Simulation summary

Experimentally, KTa0.75Nb0.25O3 (alloy, Pm-3m) has a refractive index of 2.1735 (at 1539 nm).
Task: estimate the PBEsol result for K4Ta3NbO12 [Im-3m].
Answer: direction-averaged optical dielectric constant 5.690, directionally averaged long-wavelength refractive index 2.385 and Δn (n_e − n_o) 0.000

Q: What does r2SCAN give for Pd2P4S5O7 [P1]?
A: The direction-averaged optical dielectric constant is 4.656 and the directionally averaged long-wavelength refractive index is 2.158.

Q: What does LDA give for AsSeCl [P63mc] (remark: doubtful)?
A: The direction-averaged optical dielectric constant is 11.11 and the directionally averaged long-wavelength refractive index is 3.333.

In experiments on ZnSiP2 (I-42d) at ambient pressure, the electronic permittivity is 9.68 (along c, 300 K, infrared reflectivity) and the refractive index is 3.06 (at 900 nm, in the basal plane, 300 K).
Task: estimate the PBEsol result for chalcopyrite ZnSiP2 (under an applied pressure of 2.5 GPa) (remark: doubtful).
Answer: direction-averaged optical dielectric constant 10.79 and directionally averaged long-wavelength refractive index 3.286

Q: What does r2SCAN give for MgCd3Se4 [P-43m]?
A: The direction-averaged optical dielectric constant is 5.764, the directionally averaged long-wavelength refractive index is 2.401 and the Δn (n_e − n_o) is 0.000.

Task: estimate the r2SCAN result for K2HfBr6 [C2/m].
Answer: direction-averaged optical dielectric constant 3.134 and directionally averaged long-wavelength refractive index 1.770

In the lab, ZnO (P63mc) shows an electronic permittivity of 3.73. In the lab, ZnO (zincite, P63mc) shows a refractive index of 2.013 (at 589 nm).
Task: estimate the r2SCAN+D3(BJ)-ATM result for ZnO [P42/mnm] (remark: doubtful).
Answer: direction-averaged optical dielectric constant 4.194 and directionally averaged long-wavelength refractive index 2.048

Q: What does GAM give for Sr2HfPtO6 [C2/m] (+3% biaxial (001) strain at constant perpendicular cell length)?
A: The direction-averaged optical dielectric constant is 5.738 and the directionally averaged long-wavelength refractive index is 2.395.

Q: What does r2SCAN+D3(BJ)-ATM give for SiSe2 [P6322] (remark: doubtful)?
A: The direction-averaged optical dielectric constant is 6.555 and the directionally averaged long-wavelength refractive index is 2.560.

Q: What does LDA give for CaAgRhH6 [F-43m]?
A: The direction-averaged optical dielectric constant is 5.796, the directionally averaged long-wavelength refractive index is 2.407 and the Δn (n_e − n_o) is 0.000.

Q: What does PBEsol give for HgZn7S6Se2 [P3m1] (remark: doubtful)?
A: The direction-averaged optical dielectric constant is 6.849, the average κ_L at 300 K is 4.543 W m-1 K-1, the κ_L perpendicular to c at 300 K is 5.802 W m-1 K-1, the lattice thermal conductivity in the c direction at 300 K is 2.026 W m-1 K-1, the mean κ_lat of the monoisotopic crystal at T = 300 K is 4.739 W m-1 K-1 and the directionally averaged long-wavelength refractive index is 2.617.

Q: What does r2SCAN+D3(BJ) give for CdScAsS [R3m]?
A: The direction-averaged optical dielectric constant is 6.735 and the directionally averaged long-wavelength refractive index is 2.595.